Task: estimate the r2SCAN+rVV10 result for YPtP in No. 194.
Answer: cell volume per atom 18.8 Å³ per atom

Task: estimate the r2SCAN+D4 result for iodine monobromide in No. 63.
Answer: cell volume per atom 38.0 Å³ per atom

Task: estimate the r²SCAN result for NaBaFeH7 in Pmn21.
Answer: cell volume per atom 11.4 Å³ per atom

As measured, HgO (Imm2) has a volume of 16.13 Å³/atom (diffraction).
Q: What does optB86b-vdW give for mercuric oxide in No. 216?
A: The cell volume per atom is 18.0 Å³ per atom.

Q: What does optB86b-vdW give for Sr(OH)2 in Pnma?
A: The cell volume per atom is 11.6 Å³ per atom.

Task: estimate the r²SCAN result for AcPtAu in No. 187.
Answer: cell volume per atom 25.4 Å³ per atom

Task: estimate the r²SCAN result for La2HgThO6 in No. 194.
Answer: cell volume per atom 17.5 Å³ per atom

Task: estimate the r²SCAN result for Tl8B2Se6BrCl in No. 160.
Answer: cell volume per atom 30.9 Å³ per atom

Task: estimate the r²SCAN result for LiMg2Zn2P3 in No. 8.
Answer: cell volume per atom 18.6 Å³ per atom

Q: What does r²SCAN give for InSn7 in No. 215?
A: The cell volume per atom is 35.3 Å³ per atom.

Q: What does GGA-PBE give for BaAu3Ge in No. 107?
A: The cell volume per atom is 24.1 Å³ per atom.

Task: estimate the r²SCAN result for Sr3Ca in P63/mmc.
Answer: cell volume per atom 53.3 Å³ per atom

Experiment gives NbO2 (I41/a) a volume of 11.59 Å³/atom (diffraction).
Task: estimate the r²SCAN result for rutile niobium dioxide.
Answer: cell volume per atom 11.8 Å³ per atom

Q: What does r²SCAN give for La9Sc7O24 in P-1?
A: The cell volume per atom is 13.8 Å³ per atom.

Task: estimate the r²SCAN result for Ti3ON in No. 160.
Answer: cell volume per atom 11.2 Å³ per atom

Task: estimate the r²SCAN result for Pd4ZnAl3 in No. 146.
Answer: cell volume per atom 14.4 Å³ per atom

Q: What does r²SCAN give for ThRu4Sb12 in Im-3?
A: The cell volume per atom is 23.8 Å³ per atom.

Task: estimate the r²SCAN result for LiFe2Co2P12 in No. 12.
Answer: cell volume per atom 13.6 Å³ per atom

Q: What does GGA-PBEsol give for LiMg2Ni2Sb2 in R3m?
A: The cell volume per atom is 16.4 Å³ per atom.

Q: What does r²SCAN give for Th7In9 in Amm2?
A: The cell volume per atom is 28.3 Å³ per atom.

Task: estimate the r²SCAN result for MgAlSi in No. 62.
Answer: cell volume per atom 17.4 Å³ per atom

Q: What does GGA-PBEsol give for LiSc3Al3Ge2 in No. 189?
A: The cell volume per atom is 17.2 Å³ per atom.

Task: estimate the r2SCAN+rVV10 result for LuCu2Si2 in I4/mmm.
Answer: cell volume per atom 14.9 Å³ per atom

Q: What does optB86b-vdW give for Ge3As2Te6 in No. 166?
A: The cell volume per atom is 27.2 Å³ per atom.